r²SCAN+D4 predicts that C2H8N4O3 (space group P21/c) (at 1.5 GPa) has an average volume per atom of 7.8 Å3/atom. When C2H8N4O3 (P21/c) at ambient pressure is measured, the volume is 8.65 Å³/atom (293 K, diffraction).

rVV10 predicts that tetragonal MnRu2As (space group P4/mmm, tetragonal) (spins parallel) has an average volume per atom of 14.1 Å3/atom.

MACE-MPA-0+D3(BJ) (machine-learned potential) predicts that rhombohedral ZnSc4As4S (space group R3m, rhombohedral) (-1.5% uniaxial strain along [11-20]) has an average volume per atom of 26.6 Å3/atom.

TM gives body-centered tetragonal indium an average volume per atom of 25.0 Å3/atom. When it is measured, the volume is 26.14 Å³/atom (diffraction).

r2SCAN gives orthorhombic Hg2Cd3S3Se2 (space group Imm2, orthorhombic) an average volume per atom of 27.1 Å3/atom.

rMS-RPBEl predicts that tetragonal HfZr4Ag (space group P4/mmm, tetragonal) has an average volume per atom of 21.9 Å3/atom.

r2SCAN gives tetragonal LiZn2ScO4 (space group I-42m, tetragonal) an average volume per atom of 12.0 Å3/atom.

HSE06 predicts that orthorhombic ZrCoGe (space group Pnma, orthorhombic) (-2% uniaxial strain along [010]) has an average volume per atom of 15.1 Å3/atom.